Computed values

formula  space group  system  theory  calculated E_gap [eV]  lab value
Al1 Cu2 Ga1 Te4  Fmm2, orthorhombic  -  GAM  0.41  Al1 Cu2 Ga1 Te4 (alloy, I-42d): band gap 1.45 eV (nanostructure)
Pd3CuGa2  P4/mmm  (110) surface, 4.4 Å film  TM  0.00  -
Cd3HgS2Te2  P3m1  (11-20) surface, 10.9 Å film  BEEF-vdW  1.01  -
SnAs (tin arsenide)  P63/mmc, hexagonal  (10-10) facet, 6.9 Å thick film  HSE06  0.00  -